Computed values

In$_{8}$Te$_{2}$Se$_{5}$S [P3m1]
functional: PET-MAD-S 1.6+D3(BJ) (machine-learned potential)
formation energy: -0.61 eV/atom

FeCo$_{2}$ [P-6m2], biaxially strained by +1.2% in the (0001) plane
functional: PBEsol
volume: 10.6 Å³/atom

HfZrS$_{4}$ [P-3m1]
functional: HSE06@PBE
calculated band gap: 1.67 eV

AuCu4Al5 [C2/m]
functional: LDA
density of states within about 0.2 eV of the Fermi level: 0.217 states/eV per atom

edgarbaileyite (Hg$_{6}$Si$_{2}$O$_{7}$), biaxially strained by +1% in the (010) plane
functional: PBEsol
energy relative to the unstrained cell: 1.738 meV/atom
mean in-plane stress, positive in tension: 1.659 GPa

As2Se3 [C2/m], -1% uniaxial strain along [001]
functional: LDA
remark: doubtful: the k-points may have missed a band edge, or a crossing of bands
hole mass (harmonic mean over directions): 0.194 m_e

ZnHfO$_{3}$ [R3c]
functional: PBEsol
formation energy: -2.71 eV/atom

Au3Ag4In5 [P3m1]
functional: optB88-vdW
density of states within about 0.4 eV of the Fermi level: 0.334 states/eV per atom

MgCdPb$_{2}$O$_{4}$ [Pm], +3.6% shear, axes [001] and [010]
functional: mBJ
calculated band gap: 2.85 eV

BaMn$_{2}$Bi$_{2}$ [I4/mmm], biaxially strained by +3.6% in the (100) plane
functional: LDA
magnetic moment: 0.00 μB/atom

HfZrN2O [Cm], +4.5% biaxial strain in the (010) plane
functional: mBJ
electron effective mass: 2.55 m_e

GaB$_{2}$N$_{3}$ [C2/m]
functional: rev-vdW-DF2
volume: 10.6 Å³/atom

Ba2TiSnO6 [Fm-3m]
functional: PBEsol
density: 6.728 g/cm³
mean distance to the nearest neighbour: 2.160 Å
lattice constant a: 8.095 Å
mean distance from the Ba site to its 12 nearest neighbours: 2.862 Å

Pt$_{3}$PdSi$_{4}$ [Pm]
functional: LDA
formation energy: -0.69 eV/atom

wurtzite cuprous iodide [P6$_{3}$mc], uniaxial strain ε = +3% along [0001]
functional: PBE
remark: doubtful
mean electronic relative permittivity: 6.190
long-wavelength refractive index (mean over directions): 2.488
measured: unstrained CuI (marshite, F-43m): refractive index = 2.34; unstrained CuI (zincblende, F-43m): electronic permittivity = 5.5

IrNi$_{3}$Si$_{8}$ [R-3m], biaxially strained by -1.2% in the (0001) plane
functional: PBE
lattice constant a: 3.862 Å
lattice constant c: 38.52 Å
density: 5.938 g/cm³
mean distance to the nearest neighbour: 2.361 Å
shortest distance from Ir to its first shell of neighbours: 2.421 Å
longest distance from Ir to its first shell of neighbours: 2.484 Å

Y$_{2}$InN$_{3}$ [P-3m1], +2% [0001] uniaxial strain, lateral dimensions fixed
functional: PBE
calculated smallest direct gap: 0.915 eV

Hf$_{3}$Zr$_{3}$O$_{2}$ [C2], biaxially strained by +1% in the (001) plane
functional: SevenNet-l3i5 (machine-learned potential)
energy relative to the unstrained cell: 1.946 meV/atom
mean in-plane stress, positive in tension: 1.718 GPa

B$_{4}$P$_{2}$AsSb [Pmm2], uniaxial strain ε = -1% along [001]
functional: PBEsol0
calculated band gap: 2.00 eV

Bi (elemental bismuth) [Im-3m]
functional: SevenNet-0 (machine-learned potential)
volume: 31.8 Å³/atom
measured: Bi (R-3m): volume = 35.07 Å³/atom (78 K, diffraction)

TaSbO$_{5}$ [Pm]
functional: r2SCAN
calculated band gap: 1.55 eV

Hf$_{3}$ZrNb$_{2}$N$_{6}$ [P3m1]
functional: PET-MAD-S 1.6 (machine-learned potential)
remark: without LO-TO splitting
highest zone-center phonon: 536 cm-1

Ti$_{2}$Nb$_{2}$Co$_{5}$Ni [P4/mmm], uniaxial strain ε = +0.75% along [110]
functional: PBE
magnetic moment: 0.41 μB/atom

Cs$_{4}$InNbBr$_{12}$ [R-3m], uniaxial strain ε = +1.6% along [11-20]
functional: PBE
remark: doubtful
electron effective mass: 2.77 m_e